PBEsol predicts that Ag5CuSn2 (Pm) has a cell volume per atom of 17 A^3/atom.

r2SCAN+rVV10 predicts that MoReSe4 (P-6m2) has a net magnetic moment μ of 0.1 Bohr magnetons per atom.

PBE gives Cu3SbS4 (R3m) (at 1.5 GPa) a cell length a of 3.729 Å, a cell length c of 39.08 Å, a ρ_calc of 4.665 g cm⁻³, an average distance from each atom to its closest neighbor of 2.297 Å and a first-shell ⟨d⟩ at the S site of 2.250 Å. When Cu3SbS4 (famatinite, I-42m) at ambient pressure is measured, the density is 4.635 g/cm³ (300 K).

LAK predicts that Cu2FeSnS4 (Fmm2) ((001) plane strained biaxially by +3%) has a net magnetic moment μ of 0.0 Bohr magnetons per atom.

PBE gives Na5Sb5P6H2 (Cm) (+1.5% shear deformation between [100] and [010]) a theoretical VBM–CBM gap of 0.4 eV.

PET-OMat-S (machine-learned potential) predicts that TiNbSi4 (F222) has a cell volume per atom of 14 A^3/atom.

WC predicts that Ba2ZrSnO6 (P4/mmm) has a directional harmonic mean hole mass ⟨1/m_h*⟩⁻¹ of 1.374 m_e.

PBEsol predicts that ScYSi2O7 (C2) has a ρ_calc of 3.772 g cm⁻³, an average distance from each atom to its closest neighbor of 1.729 Å, a cell length a of 6.688 Å, a unit cell dimension b of 8.660 Å, a cell length c of 4.688 Å and a conventional-cell β of 101.6 °.

PBE gives ScAlO3 (C2/m) a conduction-band effective mass of 1.40 m_e.

PET-MAD-S 1.6 (machine-learned potential) predicts that PbCd5Se5Te (Cm) has a cell volume per atom of 31 A^3/atom.

MEAM (force field) predicts that Fe3CoNi8 (P2/m) has a bulk elastic modulus of 189 GPa.

optB88-vdW predicts that 2H-WS2 (P63/mmc) has a cell volume per atom of 18 A^3/atom. Experimentally, it has a volume of 17.68 Å³/atom (diffraction).